| compound | space group | case | experimental value | functional | remark | result |
|---|---|---|---|---|---|---|
| BaPtO3 (barium platinate) | No. 182 | - | - | DFT (PBEsol) | - | calculated direct band gap 2.063 eV |
| Al2Ga2B3N7 | No. 44 | - | - | DFT (r2SCAN) | - | calculated direct band gap 3.683 eV |
| C5H4F2OS2 | C2/c | - | - | r2SCAN+D3(BJ) | - | calculated direct band gap 3.576 eV |
| γ-GaSe | R3m | +1.5% uniaxial strain along [11-20] | unstrained GaSe (R3m): band gap = 2.0 eV | r2SCANh | - | calculated direct band gap 1.823 eV |
| Rb2LaSbTe3S | Pm | - | - | evGW@r2SCAN | - | calculated direct band gap 2.738 eV |
| CoCdCsH6 | No. 149 | - | - | DFT (r2SCAN) | - | calculated direct band gap 2.296 eV |
| MgAg2SiTe3S | P1 | - | - | DFT (r2SCAN) | - | calculated direct band gap 1.500 eV |
| ordered MgS0.5Te0.5 | No. 122 | - | - | GW (G0W0 from r2SCAN) | - | calculated direct band gap 4.177 eV |
| AuCl3 (gold trichloride) | No. 14 | at a pressure of 1.5 GPa | - | HSE06+D3 | - | calculated direct band gap 2.551 eV |
| B-Ta2O5 | C2/c | - | Ta2O5 (Amm2): band gap = 4.0 eV (powder, diffuse reflectance) | GW (G0W0 from r2SCAN) | - | calculated direct band gap 4.901 eV |
| ordered SnSe0.5Te0.5 | - | 2D sheet, in-plane ε_xx = ε_yy = +1% | - | hybrid DFT (HSE06) | - | calculated direct band gap 1.355 eV; harmonic average of the effective mass of holes over crystal directions 0.236 m_0; E_strained − E_unstrained 1.359 meV per atom; mean normal membrane stress (tension positive) 0.449 N/m |
| hexagonal GST147 | No. 164 | applied [11-20]–[1-100] shear of +2.25% | - | rev-vdW-DF2 | doubtful: the gap is so narrow that the bands may be crossed or inverted | calculated direct band gap 0.024 eV |
| ordered In0.75Ga0.25P0.25Sb0.75 | No. 6 | - | - | HSE12s | - | calculated direct band gap 0.309 eV |
| C3Br3N3 | No. 15 | with the lattice vectors of C3Cl3N3 | - | r2SCAN50+SOC | - | calculated direct band gap 7.101 eV |
| SnIrZrLi | No. 216 | - | - | hybrid DFT (HSE06) | - | calculated direct band gap 2.671 eV; harmonic average of the effective mass of holes over crystal directions 0.595 m_0; Hill shear modulus 85.92 GPa; Young's modulus (Voigt–Reuss–Hill average) 217.7 GPa; elastic constant C11 233.5 GPa; elastic constant C12 116.5 GPa |
| C14H16N2S6 | No. 2 | at a pressure of 4 GPa | - | LAK | - | calculated direct band gap 1.438 eV |
| C14H10N4 | No. 2 | - | - | rVV10 | - | calculated direct band gap 2.337 eV |
| KNaNb2O6 | Amm2 | - | - | hybrid DFT (HSE06) | - | calculated direct band gap 3.973 eV |
| Ba2HFBr2 | P-4m2 | - | - | hybrid DFT (HSE06) | - | calculated direct band gap 4.900 eV; harmonic average of the effective mass of holes over crystal directions 1.628 m_0 |
| C4H4N8 | No. 14 | - | - | HSE06+D3(BJ) | - | calculated direct band gap 3.521 eV |
| ilmenite-type nickel titanium oxide | - | - | - | DFT (PBEsol) | - | calculated direct band gap 1.042 eV |
| MgNb2O6 | P-31m | - | MgNb2O6 (Pbcn): optical gap = 4.2 eV (single crystal, 15 K, optical absorption edge) | DFT (r2SCAN) | - | calculated direct band gap 3.646 eV |
| ScGeBiTe4 | - | 2D sheet, in-plane ε_xx = ε_yy = +3% | - | evGW0@r2SCAN | - | calculated direct band gap 1.347 eV |
| Cu2SrO2 | No. 141 | - | band gap = 3.3 eV | DD-r2SCANH | - | calculated direct band gap 3.496 eV |